DFT results

Compound & Space group & Case & Method & Result & measured \\
\hline
Al4NiY & Cmcm & - & DFT (r2SCAN) & total magnetic moment per atom 0.00 μB per atom & - \\
α-AlYbB4 & - & - & DFT (PBEsol) & G-modulus 158 GPa; Young's modulus 366 GPa & - \\
Pd15UY4 & P4/mmm & - & DFT (r2SCAN) & density ρ 10.55 g/cm^3; formation energy with respect to competing phases 4 meV atom⁻¹; E_coh per atom 5.02 eV/atom; Fermi-level density of states 0.33 per eV per atom & - \\
CaB2C6 & Fmm2 & - & HSE06 with spin-orbit coupling where it matters, over all directions & electron effective mass 0.26 m0 & - \\
Ag2MoBr6 & R-3 & - & r2SCAN+rVV10 & formation energy from the elements -0.56 eV/atom & - \\
MgCu2O3 & Pmmn & (021) surface & DFT (r2SCAN) & surface formation energy 0.91 J m⁻² & - \\
OsMo11Si24 & P1 & - & hybrid DFT (HSE06) & theoretical band gap Eg 0.34 eV & - \\
As2Se3 & R-3m & - & rev-vdW-DF2 & total magnetic moment per atom 0.00 μB per atom & - \\
AlHf2N MAX phase & - & (10-11) surface & DFT (PBEsol) & WF 4.02 eV & - \\
rocksalt titanium mononitride & Fm-3m & - & optB86b-vdW & cell volume per atom 9.4 Å³ per atom & volume 9.51 Å³/atom (diffraction) \\
Sc3N2 & R-3m & (0001) surface & DFT (r2SCAN) & surface formation energy 1.30 J m⁻² & - \\
Pt7Ho & Fm-3m & - & DFT (r2SCAN) & cell volume per atom 16.1 Å³ per atom & - \\
Fe11Ir5 & P4/mmm & (211) surface & DFT (r2SCAN) & surface formation energy 2.70 J m⁻² & - \\
TeSeO4 & Ima2 & arsenic incorporated on the selenium sublattice (AsSe) & derived from HSE06, and from the study of a defect (r2SCAN, against HSE06's band edges, with one trapped carrier's self-interaction removed) & depth of the dopant acceptor level from the nearest band edge 1.00 eV & - \\
CoHF3 & P2_1/c & - & r2SCAN+U & theoretical band gap Eg 3.90 eV & - \\
Cu2NdGe2 & I4/mmm & (112) surface & DFT (r2SCAN) & WF 4.21 eV & - \\
SF72Se11 & P-3 & - & optB86b-vdW & total magnetic moment per atom 0.00 μB per atom & - \\
NaNi2In9 & P6/mmm & - & r2SCAN+rVV10 & particle elongation (Gibbs–Wulff construction) 1; equilibrium morphology flatness 1.094; Wulff area fraction of the main facet family 43 %; weighted surface energy of the Wulff shape 0.70 J m⁻²; formation energy ΔEf for a 5 nm crystallite -0.017 eV/atom; equilibrium morphology sphericity 0.96 & - \\
NbMn2Ni9 & P4/mmm & - & DFT (r2SCAN) & compression modulus 199 GPa & - \\
Sn3Au8Sr2Ba & Pnnm & - & DFT (r2SCAN) & compression modulus 72 GPa & - \\
Na2O2 (disodium peroxide) & P-62m & - & r2SCAN+rVV10 & cell volume per atom 12.0 Å³ per atom & volume 12.48 Å³/atom (diffraction) \\
In2O3 (indium sesquioxide) & Pnma & - & DFT (r2SCAN) & cell volume per atom 11.9 Å³ per atom & In2O3 (R-3c): volume 12.61 Å³/atom (diffraction) \\
Y3Au2 & P4/mbm & - & DFT (PBEsol) & formation energy from the elements -0.73 eV/atom & - \\
NbRb3Te2Se2 & Pnma & (110) surface & r2SCAN+rVV10 & surface formation energy 0.27 J m⁻² & - \\
Sn24Ge7O40C & P1 & - & r2SCANh & theoretical band gap Eg 2.42 eV & - \\
Sn2Al2Ba3 & Immm & - & DFT (PBEsol) & G-modulus 20 GPa; Young's modulus 51 GPa & - \\
IrPdO4 & P2/m & (10-2) surface & DFT (r2SCAN) & WF 6.22 eV & - \\
Mg8Sc15VO32 & R-3m & - & PBE0 & cell volume per atom 11.8 Å³ per atom & - \\
W2B (tungsten hemiboride) & I4/mcm & - & DFT (r2SCAN) & particle elongation (Gibbs–Wulff construction) 1; equilibrium morphology flatness 1.02; weighted surface energy of the Wulff shape 3.33 J m⁻²; formation energy ΔEf for a 5 nm crystallite 0.053 eV/atom; equilibrium morphology sphericity 0.96 & - \\
SnTe2 (tin ditelluride) & I4/mcm & (112) surface & r2SCAN+rVV10 & WF 4.37 eV & - \\
MnPd5S & P4/mmm & - & r2SCAN+rVV10 & formation energy from the elements -0.36 eV/atom & - \\
Eu3H & P6_3/mcm & - & DFT (r2SCAN) & formation energy from the elements -0.27 eV/atom & - \\